Computed values

| formula | symmetry | system | measured | method | remark | result |
|---|---|---|---|---|---|---|
| HfNi4Cu | F-43m | on the lattice of TaNi4Cu | - | PBEsol | - | electrical resistivity at 300 K 13.0 uOhm cm |
| tetragonal ScSnTe | P4/nmm | -1% isotropic strain within the (001) plane | - | HSE06 | - | computed band gap 0.00 eV |
| monoclinic ordered In0.5Ga0.5Y2N3 | Cm | - | - | PBEsol | - | mean atomic volume 15.6 Å³/atom |
| rhombohedral O2ScSn | R-3m | lattice parameters set to InSnO2 values | - | rSCAN | - | density of states within about 0.2 eV of the Fermi energy 0.106 states/eV per atom |
| tetragonal ordered Hf0.5Ti0.5Au | P4mm | at 2.5 GPa | - | r2SCAN | - | mean atomic volume 17.8 Å³/atom |
| ScIn6GaN8 | P3m1 | - | - | PET-OMAD-S (machine-learned potential) | - | Hill-averaged shear modulus GH 51.92 GPa; isotropic Young's modulus in the Voigt–Reuss–Hill (VRH) scheme 138.6 GPa; c11 216.3 GPa; c12 112.1 GPa; c13 92.89 GPa; c33 229.3 GPa |
| rhombohedral ordered Sn0.6Ge0.2Si0.2 | R3m | - | - | GFN1-xTB (tight binding) | without LO-TO splitting | top zone-centre optical mode 377 cm⁻¹ |
| tetragonal CuLa2N2 | I4/mmm | - | - | PBEsol | - | ρλ figure of merit for basal-plane transport 16.89 10⁻¹⁶ Ω m²; ρλ figure of merit for c-axis transport 22.27 10⁻¹⁶ Ω m²; VRH Poisson's ratio 0.271; polycrystalline longitudinal sound velocity 5.184 km s⁻¹; polycrystalline shear wave velocity 2.905 km s⁻¹; elastic-constant Debye temperature TD 375.4 K |
| orthorhombic Al3Hf2Zr | Cmmm | - | - | LDA | - | density of states within about 0.2 eV of the Fermi energy 0.762 states/eV per atom |
| monoclinic GaGeTe (gallium germanium telluride) | C2/m | - | GaGeTe (alpha, trigonal layered, R-3m): highest zone-centre phonon 296 cm⁻¹ (300 K, Raman scattering) | r²SCAN+rVV10 | without LO-TO splitting | top zone-centre optical mode 297 cm⁻¹ |
| tetragonal Al5Sr2Zn3 | P-4m2 | - | - | r2SCAN | - | density 3.999 g/cm3; mean distance to the closest neighbouring atom 2.749 Å; unit-cell parameter a 4.338 Å; c-axis length 11.17 Å; mean first-shell distance at the Zn site 2.593 Å |
| cubic IrW3 | Pm-3n | - | - | SevenNet-0 (machine-learned potential) | - | mean atomic volume 15.9 Å³/atom |